DFT results

Compound	Space group	Method	Result	experimental value
Cu2ZnSnSe4	I-42m	SCAN	unit-cell parameter a 5.678 Å; unit-cell edge length c 11.384 Å	a = 5.688, c = 11.338 Å (diffraction)
Cd4As2Br3	Pa-3	vdW-DF2	unit-cell parameter a 13.251 Å	a = 12.625 Å (150 K, diffraction)
tetragonal GdC₂	-	HSE06	unit-cell parameter a 3.728 Å; unit-cell edge length c 6.250 Å	a = 3.718, c = 6.275 Å (α, tetragonal CaC2 type)
rhombohedral CsGeBr₃	R3m	revPBE+D3	unit-cell parameter a 7.905 Å; unit-cell edge length c 9.918 Å	a = 7.899, c = 9.998 Å (powder X-ray diffraction)
CsCl-type ZrIr	-	r²SCAN0	unit-cell parameter a 3.295 Å	a = 3.318 Å (diffraction)
As2 Ba1 Mn2	I4/mmm	RPBE	unit-cell parameter a 4.172 Å; unit-cell edge length c 13.545 Å	a = 4.168, c = 13.468 Å (tetragonal ThCr2Si2-type, 300 K, neutron powder diffraction)
pyrite-type MnSe₂	Pa3̄	BLYP	unit-cell parameter a 6.526 Å	a = 6.43 Å (cubic)
C1 Cs2 O3	P2₁/c	vdW-DF3-opt2	unit-cell parameter a 6.091 Å; b-axis lattice constant 10.152 Å; unit-cell edge length c 8.009 Å; beta 97.81 deg	-
chalcopyrite ZnGeP₂	-	revPBE+D3	unit-cell parameter a 5.401 Å; unit-cell edge length c 10.640 Å	a = 5.465, c = 10.771 Å (chalcopyrite)
Bi2 Ca1 Mg2	P3̄m1	AM05	unit-cell parameter a 4.747 Å; unit-cell edge length c 7.602 Å	a = 4.733, c = 7.678 Å (CaAl2Si2 type, trigonal, 300 K, neutron powder diffraction)
pyrite-type RhSe2	Pa-3	r²SCAN0	unit-cell parameter a 6.040 Å	a = 6.002 Å (pyrite)
Pb1 Te3 Tl4	I4/mcm	revPBE+D3	unit-cell parameter a 8.807 Å; unit-cell edge length c 13.070 Å	a = 8.856 Å (tetragonal)